compound; symmetry; functional; E_f [eV atom⁻¹]; measured
chalcopyrite cadmium tin diphosphide; -; HSE06, corrected for spin-orbit coupling; -0.2; formation enthalpy -89.8 kJ/mol
weissbergite (thallium antimony disulfide); P-1; r²SCAN+D4; -0.4; -
Eu2O2(SO4); C2/c; r2SCAN meta-GGA; -2.6; -
Li2In2SiS6; Cc; optB86b-vdW; -0.9; -
spinel cadmium selenochromite; Fd-3m; LAK; -0.8; -
spinel MnV2O4; -; rev-vdW-DF2; -2.2; -
erbium trichloride; C2/m; rVV10; -2.5; formation enthalpy -995 kJ/mol
orthorhombic SrPbO3; Pnma; HSE06 hybrid DFT; -1.7; formation enthalpy -949.4 kJ/mol (powder, 298.15 K, isoperibol solution calorimetry in 6M HCl)
EuB6; Pm-3m; DFT (PBE); -0.5; -
BiMn2O5; Pbam; PBE+D3; -1.6; -
PdPb2; I4/mcm; r²SCAN+rVV10, corrected for spin-orbit coupling; -0.2; -
triiron phosphide; I-4; DFT (PBE); -0.4; formation enthalpy -39 kcal/mol, or -0.423 eV/atom (298 K)